Calculated properties

CaO4VZn [Imma] by HSE -> maximum local spin moment 0.791 μ_B
CaInN [P4/nmm] by r2SCAN+D3(BJ) (remark: doubtful: it includes the strain energy of another functional's geometry) -> formation enthalpy -0.76 eV per atom
AlAs2Ga2P [I-4m2] by r²SCAN -> unit-cell edge length a 3.960 Å, c-axis length 16.78 Å, density 4.383 g/cm3, mean nearest-neighbour (NN) spacing 2.414 Å, shortest As nearest-neighbour distance 2.441 Å, distance from As to its farthest first-shell neighbor 2.445 Å
HfNb2O10W [P4mm] by PET-OMat-S (machine-learned potential) -> bulk modulus 106 GPa
BeSeTe2Zn2 [P6_3mc], using the BeZn2STe2 cell parameters by GGA-PBEsol -> calculated smallest valence-to-conduction band gap at the same k-point 0.917 eV
CoNiZr2 [P2_1/m], +1% biaxial strain in (001), no Poisson relaxation by r2SCAN+rVV10 -> DOS within ~0.2 eV of EF 0.822 states/eV per atom, elastic strain energy 3.412 meV/atom, avg. in-plane stress (+ = tension) 3.275 GPa
CuInPdTi [F-43m] by HSE -> V/N 15.7 Å³/atom
scandium(III) selenide (Sc2Se3) [P2_1/m] by GGA-PBEsol (remark: doubtful) -> electron effective mass m* 0.68 m_e
Al6Ga2Ru [P-62m] by r²SCAN (remark: without LO-TO splitting) -> highest phonon wavenumber at q = 0 (without LO–TO splitting) 335 1/cm
Cd3Se4Sn2Te [R3m] by PET-OMAD-S (machine-learned potential) -> isotropic shear modulus μ (Hill approximation) 22.51 GPa, VRH Young's modulus 59.58 GPa, C11 84.44 GPa, C12 39.08 GPa, C13 45.18 GPa, C33 77.86 GPa
rocksalt thallous bromide by HSE -> calculated energy band gap 2.99 eV [experiment: TlBr (Pm-3m): band gap 2.68 eV]
N6Zn [C2] by r²SCAN -> unit-cell edge length a 10.97 Å, length of lattice vector b 5.633 Å, c-axis length 7.190 Å, density 2.516 g/cm3, mean nearest-neighbour (NN) spacing 1.279 Å, interaxial angle β in the conventional cell 117.4 degrees
ordered Mn2Ga0.5Al0.5 [Cmmm], -3.6% biaxial strain in (001), no Poisson relaxation by PET-OMat-S (machine-learned potential) (remark: without LO-TO splitting) -> highest phonon wavenumber at q = 0 (without LO–TO splitting) 424 1/cm
La2NbSe8Ta [C2] by BEEF-vdW (remark: doubtful: the gap is so narrow that the bands may be inverted) -> harmonic mean of the directional hole effective masses 0.340 m_e
Al2InNi3 [R-3m] by PET-OMat-S (machine-learned potential) (remark: without LO-TO splitting) -> highest phonon wavenumber at q = 0 (without LO–TO splitting) 376 1/cm
SnVZr [P4/nmm] by GGA-PBEsol -> intraband plasma frequency ωp (isotropic average) 3.351 eV, Drude ħω_p (ab-plane component) 3.728 eV, intraband plasma frequency ωp (E ∥ c) 2.427 eV, direction-averaged ρλ 17.96 10⁻¹⁶ Ω m², resistivity–mean free path product in the basal plane 14.90 10⁻¹⁶ Ω m², ρλ figure of merit for c-axis transport 30.46 10⁻¹⁶ Ω m²